Computed values

Task: estimate the r²SCAN result for intermetallic Sc5Ni2Al3 [Cmcm].
Answer: cell volume per atom 19.1 Å^3/atom

When In4Te3 (Pnnm) is measured, the volume is 31.62 Å³/atom (diffraction).
Q: What does GGA-PBEsol give for indium telluride (In4Te3) [Pnnm]?
A: The cell volume per atom is 31.1 Å^3/atom.